1. 1T-platinum(IV) selenide [P-3m1, #164]: LDA average volume per atom 19.2 Å3/atom; vs measured: volume = 20.18 Å³/atom (diffraction)
2. GeBi2Sb2Te7 [P-3m1, #164], +3% biaxial strain in the (0001) plane, other dimensions held: HSE06@PBE (remark: doubtful: the step to a band edge, which was taken from another method's bands, may not hold here) calculated energy gap 0.51 eV
3. W2NbCN2 [Cm, #8], Cm order with 67% unlike pairs: PET-OMat-S (machine-learned potential) polycrystalline transverse sound velocity 3.305 km/s, Debye temperature derived from elastic moduli 490.1 K
4. FeCoPtNi [Pmm2, #25], +0.8% uniaxial strain along [010]: PBE calculated energy gap 0.00 eV
5. Ba3ZnV2O9 [P-3m1, #164]: PBE+U average volume per atom 13.0 Å3/atom
6. BaSrZr2O6 [R3m, #160]: r2SCAN0 calculated minimum direct band gap 6.034 eV
7. CdZnSe2 [R3m]: PBEsol mass density 5.547 g/cm^3, mean distance to the closest neighbouring atom 2.489 Å, lattice constant a 4.130 Å, cell length c 20.42 Å, ⟨d⟩ from the Se site to its 4 NNs 2.539 Å
8. RbAlO2 [Fd-3m], +2.4% biaxial strain in the (001) plane, other dimensions held: PBEsol E_strained − E_unstrained 10.75 meV atom⁻¹, direction-averaged in-plane stress σ_ip (positive for tension) 4.423 GPa